[r²SCAN+SOC] CdZnSe2 (cadmium zinc selenide) (Pmc2_1): volume = 25.6 Å³/atom
[DFT-r2SCAN] germanium disulfide (Ibam) (remark: doubtful: it relaxed to a cell whose proportions differ from the given one's by over 8%): volume = 28.3 Å³/atom [experiment: GeS2 (I-42d): volume 22.88 Å³/atom (diffraction)]
[DFT-PBEsol] Y-Zn-Ga compound YZnGa (P6_3mc), at 4 GPa: lowest optical phonon at the zone centre (negative if imaginary) = 120.1 cm⁻¹
[DD-RSH-CAM] Ca2BiSbO6 (R-3), on the lattice of Ba2BiSbO6: theoretical band gap = 4.25 eV